| Crystal | Symmetry | System | Functional | Remark | Result | observed |
|---|---|---|---|---|---|---|
| TaW3 | Ama2 | - | DFT-PBEsol | - | volume 16.3 Å³ per atom | - |
| monoclinic AsPSe$_{3}$ | C2/m | - | PET-OMAD-S+D3(BJ) (machine-learned potential) | - | shear modulus (Hill average) 31.39 GPa; Young's modulus (Hill average) 77.61 GPa; Poisson's ratio (Hill average) 0.236 | - |
| tetragonal Ba$_{2}$ZrNbO$_{6}$ | P4/mmm | lattice fixed to that of Sr$_{2}$ZrNbO$_{6}$ | LAK | - | calculated band gap 0.00 eV | - |
| trigonal GeSSe | P3m1 | -2.4% (0001) biaxial strain | PBE+D3(BJ) | without LO-TO splitting | top optical phonon 367 cm⁻¹ | - |
| hexagonal ordered GaTe$_{0.5}$Se$_{0.5}$ | P$\bar{6}$m2 | P$\bar{6}$m2 ordering, 30% unlike pairs | r²SCAN+rVV10 | - | calculated band gap 0.51 eV | GaTe0.5Se0.5 (alloy, monoclinic, C2/m): band gap = 1.8 eV (nanostructure, photoluminescence) |
| monoclinic ordered Sc$_{0.25}$In$_{0.25}$Ga$_{0.5}$N | Pm | +1.5% [100] uniaxial strain | DFT-PBE | - | calculated band gap 1.38 eV | - |
| monoclinic IrCoNi$_{2}$Si$_{4}$ | Pm | - | GFN1-xTB (tight binding) | doubtful: it relaxed to a cell whose proportions differ from the given one's by over 8%; without LO-TO splitting | top optical phonon 370 cm⁻¹ | - |
| trigonal Cu$_{5}$Pb$_{2}$O$_{6}$ | P$\bar{3}$1m | - | SevenNet-0 (machine-learned potential) | - | energy of formation -0.63 eV per atom | - |
| rock-salt TiN | Fm-3m | +0.75% biaxial strain in the (001) plane | GFN1-xTB (tight binding) | - | volume 9.3 Å³ per atom | unstrained TiN (Fm-3m): volume = 9.51 Å³/atom (diffraction) |
| orthorhombic BeIBr | Ima2 | ε$_{biax}$ = -3.6% in the (001) plane, all other strains zero | r²SCAN+D3(BJ) | - | energy relative to the unstrained cell 8.350 meV/atom; mean in-plane stress, positive in tension -1.303 GPa | - |
| rutile WO$_{2}$ | - | - | SCAN | - | volume 10.9 Å³ per atom | WO2 (P21/c): volume = 11.09 Å³/atom (diffraction) |
| wurtzite MgO | P63mc | - | HSE06@PBE | - | calculated smallest direct gap 5.068 eV | MgO (Fm-3m): band gap = 7.6 eV |
| Mg5Zn2O7 | I4/mmm | -1.2% uniaxial strain along [001] | SevenNet-l3i5 (machine-learned potential) | - | volume 9.8 Å³ per atom | - |
| HgZn5S4Se2 | Cm | - | DFT (r2SCAN) | - | lattice constant a 20.52 Å; lattice constant b 3.904 Å; lattice constant c 6.457 Å; density 5.226 g/cm³; mean distance to the nearest neighbour 2.375 Å; β of the conventional cell 90.40 ° | - |
| tetragonal Ba$_{3}$ZrPb$_{2}$O$_{9}$ | P4/mmm | - | DFT-PBE | doubtful | density of states within about 0.4 eV of the Fermi level 0.073 states/eV per atom | - |
| GaTe | - | 2D slab, +4% in-plane uniaxial strain perpendicular to the shortest lattice vector, other dimensions fixed | PBEsol+D3 | - | electron affinity 3.65 eV | - |